DFT results

With DFT-PBEsol, we obtain for potassium lanthanum tin oxide (KLaSn2O6) (space group Pmm2, No. 25) a theoretical band gap of 1.09 eV.
With DFT-PBEsol, we obtain for Nb3TiO8 (space group P2/m) a formation energy of -2.74 eV/atom.
Calculations on AuNiO2 (space group P-4m2) (+1.2% uniaxial strain along [110]) with DFT-PBEsol yield a density of states within about 0.2 eV of the Fermi level of 0.652 states/eV per atom, an energy relative to the unstrained cell of 0.219 meV/atom and a uniaxial stress, positive in tension of 0.595 GPa.
Calculations on intermetallic TaNbCo6 (space group P-6m2, No. 187) ((0001) biaxial strain, ε = -1.2%) with DFT-PBEsol yield a strain normal to the (0001) plane of 0.750 %.
Calculations on magnesium zinc oxide (MgZnO2) (space group P4/mmm, No. 123) ((100) biaxial strain, ε = -2.25%) with DFT-PBE yield a volume of 9.6 Å³/atom.
Calculations on hafnium tungsten oxide (HfWO5) (space group Pmc21, No. 26) (in the TiWO5 lattice) with DFT-PBEsol (remark: doubtful) yield a hole mass (harmonic mean over directions) of 4.236 m_e.
Calculations on MgPbSSe (space group R3m, No. 160) with PET-OMAD-S (machine-learned potential) yield a volume of 22.8 Å³/atom.
With DFT (LDA), we obtain for aluminum tantalum nitride (Al3Ta3N8) (space group P-6, No. 174) a formation energy of -1.28 eV/atom.
Calculations on PbSi3C2Ge2 (space group R3m, No. 160) with DFT-PBEsol yield a formation energy of 0.20 eV/atom.
With DFT-PBE, we obtain for AlBN2 (space group P3m1, No. 156) (uniaxially strained by -1% along [11-20]) a theoretical smallest direct gap of 4.964 eV.
Calculations on iron(III) oxychloride (space group P2/c, No. 13) (uniaxially strained by -1% along [100]) with rev-vdW-DF2 yield a largest spin moment on one atom of 3.556 μB, an energy relative to the unstrained cell of 0.589 meV/atom and a uniaxial stress, positive in tension of -1.103 GPa.
With PBE+D3(BJ), we obtain for Al2TeSe (space group R3m, No. 160) (remark: doubtful) an electron effective mass of 0.40 m_e.
With SevenNet-l3i5+D3(BJ) (machine-learned potential), we obtain for magnesium zinc oxide (Mg4ZnO5) (space group R-3m, No. 166) (ε_biax = +3% in the (10-10) plane, all other strains zero) an energy relative to the unstrained cell of 18.57 meV/atom and a mean in-plane stress, positive in tension of 9.983 GPa.
With SevenNet-0 (machine-learned potential), we obtain for zirconium tungsten nitride (ZrWN) (space group P3m1, No. 156) a formation energy of -0.65 eV/atom.
Measurements on unstrained CaAl2Si2 (P-3m1) find a volume of 21.11 Å³/atom (diffraction). Calculations on CaAl2Si2 (space group P-3m1) (+3% biaxial strain in the (0001) plane) with DFT-PBEsol yield a volume of 21.5 Å³/atom.
With SCAN, we obtain for intermetallic PtPdAuIn (space group Pmm2, No. 25) a density of states within about 0.2 eV of the Fermi level of 0.266 states/eV per atom and a mean Fermi velocity of 8.720 10⁵ m/s.
With HSEsol, we obtain for indium gold antimonide (InAuSb2) (space group R3m, No. 160) a theoretical band gap of 0.00 eV.
As measured, CdSe (P63mc) has a volume of 28.05 Å³/atom (diffraction). Calculations on wurtzite cadmium(II) selenide with DFT-PBE yield a volume of 29.8 Å³/atom.
Calculations on In4P2AsBi (space group R3m, No. 160) with GFN1-xTB (tight binding) yield a volume of 30.2 Å³/atom.
With HSE06@PBE, we obtain for zirconium platinum sulfide (ZrPtS4) (space group C2/m, No. 12) ((100) biaxial strain, ε = -1.5%) a theoretical band gap of 1.00 eV.
With DFT-PBE, we obtain for HgGeSe2 (space group Pmn21, No. 31) ((001) biaxial strain, ε = -2.4%) (remark: doubtful: it relaxed to a cell whose proportions differ from the given one's by over 8%) a hole mass (harmonic mean over directions) of 0.951 m_e, an energy relative to the unstrained cell of 4.677 meV/atom and a mean in-plane stress, positive in tension of -1.127 GPa.
With DFT-PBE, we obtain for CuAlSb4O12 (space group P2/m) a magnetic moment of 0.01 μB/atom.
In experiments on unstrained Mn2TeO6 (trirutile, P42/mnm), a = 4.608, c = 9.114 Å (powder, X-ray diffraction) and the density is 5.72 g/cm³ (powder, X-ray density). Calculations on Mn2TeO6 (space group P42/mnm) (-2% uniaxial strain along [110]) with DFT-PBEsol yield a lattice constant a of 4.515 Å, a lattice constant c of 9.152 Å, a density of 5.938 g/cm³, a mean distance to the nearest neighbour of 1.924 Å, a shortest distance from Mn to its first shell of neighbours of 1.897 Å and a longest distance from Mn to its first shell of neighbours of 1.947 Å.
Calculations on hafnium zirconium aluminum germanide (Hf3Zr3AlGe) (space group R-3, No. 148) with SevenNet-l3i5 (machine-learned potential) yield an elastic constant C44 of 50.26 GPa, a Poisson's ratio (Hill average) of 0.342, a longitudinal speed of sound in a polycrystal of 4.112 km/s, a transverse speed of sound in a polycrystal of 2.013 km/s and an elastic Debye temperature of 247.3 K.